First-principles data

| formula | symmetry | case | theory | remark | result | expt. |
|---|---|---|---|---|---|---|
| Ni3CoSn3 | Cm, No. 8 | - | r²SCAN | doubtful: it includes the strain energy of another functional's geometry | formation energy from the elements 0.02 eV/atom | - |
| C17H10N5O8Se4 | P-1 | on the lattice of C17H10N5O8S4 | r2SCAN+D3(BJ) | - | incompressibility 18 GPa | - |
| CaS2 | Pa-3, No. 205 | - | MN12-SX | - | calculated direct gap Eg,dir 3.902 eV | - |
| HfS2 | P-3m1, No. 164 | using the PtS2 cell parameters | r2SCAN+D3(BJ) | - | elastic stiffness coefficient c33 195.5 GPa; elastic stiffness coefficient c44 59.26 GPa; Hill-averaged Poisson ratio 0.272 | - |
| Mg4Nb2Se9 | P63/m | - | HSE06 | - | formation energy from the elements -1.02 eV/atom | - |
| Li2MoTe4 | I-42m, No. 121 | at 3 GPa | r2SCAN+rVV10 | - | a-axis lattice constant 6.140 angstrom; lattice parameter c 10.44 angstrom; theoretical density 5.236 g/cm³; average nearest-neighbour interatomic distance 2.568 angstrom; min. Mo–1NN distance 2.532 angstrom; largest Mo–ligand distance in the first coordination shell 2.532 angstrom | - |
| InGeP | Cm, No. 8 | - | PBEsol | - | volume per atom 20.2 Å³ per atom | - |
| ordered TaW0.8Mo0.2 | P4/mmm, No. 123 | -1.5% strain applied along the [110] axis | EAM (force field) | - | volume per atom 16.7 Å³ per atom | - |
| FeMnPtPd2Ni3 | Pm | - | HSE06 | doubtful: the cell isn't fully relaxed | magnetic moment 1.41 μB/atom | - |
| 1T-MnTe2 | - | - | RPA@PBEsol | doubtful: it includes the strain energy of another functional's geometry | formation energy from the elements -0.33 eV/atom | MnTe2 (Pa-3): formation enthalpy = -125 kJ/mol, or -0.431 eV per atom (at 298 K, from electromotive forces at 300–450 K) |
| RbSeO2F | P21/m, No. 11 | - | SevenNet-0 (machine-learned potential) | - | incompressibility 11 GPa | - |
| W5Co | Cmmm, No. 65 | - | HSE06 | - | average DOS within approximately ±0.2 eV of the Fermi level 0.379 states/eV per atom; electron spin polarization in an energy window around EF 18.89 %; largest atomic spin magnetic moment 2.075 μ_B | - |
| NpBr4 | I41/amd, No. 141 | +1.5% equibiaxial strain in (100) | HSE06 | - | magnetic moment 0.60 μB/atom | - |
| ScPt2Zn | Fm-3m | - | HSE06 | - | calculated bandgap 0.00 eV | - |
| C14H18Cu2Cl4N2 | C2/m, No. 12 | - | SevenNet-l3i5+D3(BJ) (machine-learned potential) | doubtful: it relaxed to a cell whose proportions differ from the given one's by over 8% | formation energy from the elements -0.19 eV/atom | - |
| Ge3PO4F3 | P1 | - | evGW@r2SCAN | - | calculated bandgap 7.31 eV | - |